DFT results

DFT-r2SCAN predicts that CsNiCl3 (cesium nickel trichloride) [P63/mmc] has a theoretical Eg (direct) of 2.61 eV. Experimentally, it has an optical gap of 3.51 eV (powder, diffuse reflectance).
DFT-HSE06 predicts that alpha-cadmium sulphate [Pmn21] has a theoretical Eg (direct) of 5.45 eV, a calculated density of 4.57 g/cm³ and an energy relative to competing phases of 10 meV/atom. In the lab, it shows a density of 4.691 g/cm³ (293 K).
r2SCAN+rVV10 gives ideal beta-cristobalite beryllium fluoride a theoretical Eg (direct) of 8.47 eV.
r2SCAN+rVV10 predicts that Bi2MnSe4 [R-3m] has a theoretical Eg (direct) of 0.99 eV.
DFT-HSE06 gives La4CdZnO6S2 [I-4m2] a theoretical Eg (direct) of 2.63 eV.
r2SCAN+D4 gives H2SeO4 [P212121] a theoretical Eg (direct) of 4.45 eV.
DFT-HSE06 gives Bi2Cu3Te3I3 [P31m] a theoretical Eg (direct) of 1.94 eV.
HSEsol gives Na2CdSnS4 [I-4] a theoretical Eg (direct) of 3.00 eV, a calculated density of 3.22 g/cm³ and an energy relative to competing phases of 27 meV/atom.
DFT-HSE06 predicts that CuAuS [I4/mmm] (no spin) has a theoretical Eg (direct) of 0.58 eV and a calculated density of 7.59 g/cm³.
DFT-HSE06 predicts that sodium scandium sulfide (NaScS2) [I41/amd] has a theoretical Eg (direct) of 2.50 eV.
DFT-HSE06 predicts that VO(OH) (vanadium(III) oxyhydroxide) [Pnma] has a theoretical Eg (direct) of 2.42 eV.
DFT-HSE06 gives Cu2ZnGa2S5 [C2] a theoretical Eg (direct) of 2.16 eV.
DFT-HSE06 predicts that rubidium palladium carbide (Rb2PdC2) [P-3m1] has a theoretical Eg (direct) of 2.44 eV. As measured, it has a smallest direct gap of 2.77 eV (powder, diffuse reflectance).
DFT-HSE06 gives BaPa2O6 [I4/mmm] a theoretical Eg (direct) of 3.43 eV.
r2SCAN+rVV10 predicts that CrBrCl [Pmn21] has a theoretical Eg (direct) of 1.36 eV.
DFT-HSE06 gives CsBiHf2O6 [Pmc21] a theoretical Eg (direct) of 5.63 eV.
DFT-r2SCAN gives VPO4·H2O [C2/c] a theoretical Eg (direct) of 1.11 eV.
DFT-HSE06 gives In2SiH2Te2 [Imm2] a theoretical Eg (direct) of 2.00 eV.
HSE06+D3 gives GeSbH4Cl3 [P1] a theoretical Eg (direct) of 3.12 eV and a calculated density of 3.04 g/cm³.
DFT-HSE06 gives SiAs (silicon arsenide) [R3m] a theoretical Eg (direct) of 2.58 eV. Measurements on SiAs (C2/m) find a band gap of 1.45 eV (powder, diffuse reflectance).
HSEsol gives MgTiS2Cl2 [P-3m1] a theoretical Eg (direct) of 1.22 eV, a calculated density of 2.66 g/cm³ and an energy relative to competing phases of 23 meV/atom.
DFT-HSE06 predicts that Li2S (lithium sulphide) [P-62m] has a theoretical Eg (direct) of 4.56 eV.
DFT-HSE06 gives Al3AsO6 [R-3] a theoretical Eg (direct) of 6.00 eV.
DFT-PBE predicts that CsZnF3 (cesium zinc trifluoride) [R-3m] has a theoretical Eg (direct) of 4.47 eV.
DFT-HSE06 predicts that lithium niobium nitride (Li7NbN4) [I-42m] has a theoretical Eg (direct) of 4.68 eV.
DFT-HSE06 predicts that cesium rubidium yttrium fluoride (Cs2RbYF6) [C2/c] has a theoretical Eg (direct) of 8.21 eV.
DFT-HSE06 predicts that cesium lutetium zinc oxide (CsLuZnO3) [Cmcm] has a theoretical Eg (direct) of 4.39 eV.
DFT-HSE06 predicts that bismuth cadmium sulfide (Bi2CdS4) [C2/m] has a theoretical Eg (direct) of 2.14 eV.
DFT-PBE gives Li2MnF4 [Cmmm] a theoretical Eg (direct) of 2.66 eV.
DFT-r2SCAN gives sodium iridium oxide (Na2IrO4) [C2/c] a theoretical Eg (direct) of 1.03 eV.
DFT-r2SCAN gives bismuth magnesium vanadium oxide (BiMg2VO6) [Cmcm] a theoretical Eg (direct) of 3.76 eV.
r2SCAN+D4 predicts that NbOCl3 (niobium(V) oxychloride) [P42nm] has a theoretical Eg (direct) of 3.28 eV.